DFT results

We ran PBEsol on CoSi (#14) and found that its density of states within about 0.2 eV of the Fermi level is 0.162 states/eV per atom. We ran MACE-MPA-0 (machine-learned potential) on Mg3Ru (#194) (remark: without LO-TO splitting) and found that its highest zone-center phonon frequency is 352 cm-1. We ran r²SCAN+D3(BJ) on O (#154) and found that its theoretical band gap is 4.52 eV. When Co4Ti3Fe (#229) is calculated with r²SCAN+rVV10, the net magnetic moment is 0.94 μB/atom. We ran optB88-vdW on A15 Ta3Si (Pm-3n) and found that its density of states within about 0.4 eV of the Fermi level is 0.950 states/eV per atom. When Cd4SSeTe2 (#160) (ε_biax = -1% in the (0001) plane) is calculated with PBEsol, the volume is 29.8 Å³/atom. When cubic diamond (C) (ε_biax = -1.2% in the (110) plane) is calculated with LDA, the volume is 5.4 Å³/atom. Experimentally, unstrained C (Fd-3m) has a volume of 5.67 Å³/atom (323 K, diffraction). We ran r²SCAN+D4 on BeZnCd2Se4 (#111) and found that its volume is 23.7 Å³/atom. We ran r2SCAN on LaYPt2B2N2 (P4mm) and found that its density of states within about 0.2 eV of the Fermi level is 0.254 states/eV per atom. When Mg2VAs3 (#36) is calculated with PBEsol, the bulk modulus is 46 GPa. We ran rVV10 on PbZnBr2I2 (C2/m) and found that its formation energy is -0.98 eV/atom. We ran r2SCAN on WMnCoGa (#139) and found that its volume is 12.4 Å³/atom.